formula  space group  system  functional  remark  result  expt.
As2Se3  -  sheet, +0.8% biaxial strain in its plane  r²SCAN  doubtful: it relaxed to a cell whose proportions differ from the given one's by over 8%  ionization potential (IP) 5.79 eV  -
4H-silicon carbide  -  +1.6% biaxial strain parallel to (0001)  Tersoff (force field)  -  atomic volume 10.4 Å³ per atom  unstrained SiC (R3m): volume = 10.35 Å³/atom (diffraction)
Fe3PtNi2  P4/mmm  -  GGA-PBEsol  doubtful: it includes the strain energy of another functional's geometry  heat of formation -0.06 eV per atom  -
InAl4BN6  #156  -  GGA-PBEsol  -  hole conductivity effective mass (directional harmonic mean) 0.896 m₀  -